- Ba₃Ag₄Au₄ intermetallic [Immm, orthorhombic]: r2SCAN meta-GGA E_f -0.5 eV atom⁻¹
- AuCu3-type LaPb₃: r2SCAN meta-GGA V/N 30 A^3/atom [lab value: volume 30.16 Å³/atom (diffraction)]
- MoBe16Sn7Ge8As32 [P-4]: HSEsol calculated band gap Eg 1.1 eV
- BeGeSb₂ [I-42d, tetragonal]: HSE06 with spin-orbit coupling calculated band gap Eg 0.3 eV
- Zr₂Ag intermetallic [I4/mmm, tetragonal]: r2SCAN+rVV10 contribution of {001} to the surface area of the equilibrium crystal shape (ECS) 12 %
- La₂MgNiO₆ (lanthanum magnesium nickel oxide) [R-3, rhombohedral]: HSE06 (on a learned potential's structures, which DFT didn't relax again where its forces were small, with any size correction from that potential's own relaxations, and in HSE06's lattice) HSE06-calculated migration energy Em of Cu_i along the easiest route 0.775 eV
- CuPt-ordered Ga₀.₅Al₀.₅As(11-20) [R3m, rhombohedral]: r2SCAN+rVV10 γ_surf 0.9 J m⁻²
- beta′-NbRu(001): r2SCAN meta-GGA γ_surf 2.5 J m⁻²
- NaHf₄N₅ (sodium hafnium nitride) [Immm, orthorhombic]: r2SCAN meta-GGA elongation of the Wulff polyhedron 1.13, flatness of the equilibrium crystal shape 1.07, percentage area of the main crystallographic form in the equilibrium habit 51.6 %, area-weighted mean surface energy from the Wulff construction 1.44 J m⁻², formation energy of a 5 nm nanoparticle -1.583 eV atom⁻¹, Wulff crystal sphericity 0.84
- pyrite-type GeN2 [Pa-3]: RPA on RPBE's orbitals, for r2SCAN+rVV10's lowest face surface energy γ (RPA) 2.23 J m⁻²
- Mn₃Al intermetallic [I4/mmm, tetragonal], neutral point defect V_Mn: r2SCAN meta-GGA total magnetic moment difference (cell with one vacancy minus perfect cell) -1.94 μB
- Mg₂TeI₂ [R-3m, rhombohedral]: r2SCAN+rVV10 E_f -1.1 eV atom⁻¹
- Ca₂GaSbO₆(01-12) [R-3, rhombohedral]: r2SCAN meta-GGA γ_surf 1.4 J m⁻²
- Sm₂MgPdO₆ (samarium magnesium palladium oxide) [P2₁/c, monoclinic], point defect N_O: the study of a defect (r2SCAN, against HSE06's band edges) formation energy of the defect with the Fermi level at mid-gap, under growth conditions that favour it 4.66 eV
- Fe₄AlGe (iron aluminum germanide) [P3m1, trigonal], (0001) surface plane, slab: large: r2SCAN meta-GGA DFT-r2SCAN adsorption energy of atomic carbon 1.69 eV, DFT-r2SCAN adsorption energy of atomic oxygen 0.24 eV, r2SCAN adsorption energy of C relative to that of O 1.452 eV
- V4Ni5 [I4/mmm]: r2SCAN meta-GGA volumetric mass density 7.91 g cm⁻³, formation energy with respect to competing phases 85 meV/atom, cohesive energy 4.79 eV atom⁻¹, total DOS at the Fermi energy 0.98 per eV per atom